Simulation summary

Calculations on MgSi (P21/m) with PET-OMat-S (machine-learned potential) yield a volume per atom of 19 A^3/atom. Calculations on Y2GaTe (R-3m, no. 166) with vdW-DF3-opt1 yield a volume per atom of 27 A^3/atom. Calculations on La5SbP4 (Immm, no. 71) with GGA-PBEsol yield a volume per atom of 28 A^3/atom. Calculations on CaGa2As2O7 (R32) with r²SCAN yield a volume per atom of 15 A^3/atom. Calculations on TaNb3 (P2/m, no. 10) with LDA yield a volume per atom of 17 A^3/atom. With r²SCAN+rVV10, we obtain for InOCl (Pmmn, no. 59) a volume per atom of 19 A^3/atom. With HSE, we obtain for LaTi2PdRh (Fmm2, no. 42) a volume per atom of 20 A^3/atom. With TM, we obtain for GaAl3N3As (Cm, no. 8) a volume per atom of 13 A^3/atom. Calculations on DyRuSi3 (I4mm, no. 107) with GGA-PBEsol yield a volume per atom of 17 A^3/atom. Calculations on TiHfSi2 (Pmc21, no. 26) with TPSS yield a volume per atom of 16 A^3/atom. With PET-OMAD-S (machine-learned potential), we obtain for Ga2PAs (C2/m, no. 12) a volume per atom of 21 A^3/atom. Calculations on rock-salt HfN (+2.4% [111] uniaxial strain) with HSE yield a volume per atom of 12 A^3/atom. In the lab, unstrained HfN (Fm-3m) shows a volume of 11.53 Å³/atom (diffraction). Calculations on TlInS (Cmcm, no. 63) with r²SCAN yield a volume per atom of 28 A^3/atom. Calculations on KMg4Sb3 (R-3m, no. 166) with r²SCAN yield a volume per atom of 30 A^3/atom. With GGA-PBEsol, we obtain for Na6OTe2 (P-3m1, no. 164) a volume per atom of 23 A^3/atom. Calculations on Pb4F4I3Br (I4mm, no. 107) with rVV10 yield a volume per atom of 26 A^3/atom.